Simulation summary

compound, space group, system, theory, result, lab value
Hg2Zn4SSe5, "Cm, #8", -, HSE06, atomic volume 24.5 Å3/atom, -
gamma-ZrH, -, "(001) biaxial strain, ε = +1.6%", r2SCAN, atomic volume 13.3 Å3/atom, unstrained ZrH (P42/mmc): volume = 13.01 Å³/atom (diffraction)
stannite Cu2ZnSiTe4, -, -, HSE06, atomic volume 26.8 Å3/atom, -
Co6NiTa2Sn2, P3m1, -, r2SCAN+rVV10, ΔEf 0.16 eV per atom, -